Pb2TiSnO6 [Fm-3m] by DFT (PBE) → Poisson's ratio (Hill average) 0.380, longitudinal speed of sound in a polycrystal 5.021 km/s, transverse speed of sound in a polycrystal 2.206 km/s, elastic Debye temperature 313.2 K
mercury(II) sulfate [Pmn2$_{1}$, No. 31], two-dimensional (2D) nanosheet, 2-layer-thick film by r²SCAN+rVV10 → cleavage energy 0.8 J/m2
magnesium orthogermanate [P$\bar{3}$m1, No. 164], point defect Vac$_{Mg}^{0}$ (site 2 of 2), 28-site supercell by PBE0 → computed widest gap near the Fermi level 3.632 eV, computed gap between filled and empty levels 0.000 eV, net spin moment of the cell 2 μB, largest spin moment on one atom 0.302 μB; vs expt.: Mg2GeO4 (spinel, Fd-3m): optical gap = 5.1 eV (film, spectroscopic ellipsometry)
CdI2-type hafnium(IV) selenide by DFT-LDA → computed band gap 0.0 eV; vs expt.: band gap = 1.1 eV